Calculated properties

According to r2SCAN meta-GGA, Ba3RhSe5 (space group P2_1, No. 4) has a density of 5.41 g/cm^3, a decomposition energy ΔE_d (compound minus competing phases) of 83 meV per atom, an atomization energy per atom of 4.37 eV/atom and a Fermi-level density of states of 0.21 per eV per atom.
According to r2SCAN meta-GGA, Y2Ti2O7 (space group C2/m) has a bulk elastic modulus of 128 GPa. As measured, Y2Ti2O7 (Fd-3m) has a bulk modulus of 204 GPa (high-pressure X-ray diffraction).
According to PBEsol+DMFT at 600 K with U = 6.9 eV and a fixed double counting, paramagnetic, Co8AlSi4 (space group R-3m) (u: 6.9, double counting: fixed, bands: pbesol, kelvin: 600) has a DMFT spectral gap in the paramagnetic state of 0.0 eV, a DMFT mass enhancement of 1.95, a DMFT Sommerfeld coefficient C_el/T per formula unit of 102.3 mJ/(mol K²), a DMFT long-time local moment along one axis in the paramagnetic state, maximum over sites of 0.87 μB and a maximum DMFT instantaneous local moment √⟨m_z²⟩ of 1.57 μB.
At the r2SCAN meta-GGA level, V8Rh (space group I4/mmm) shows a G-modulus of 52 GPa.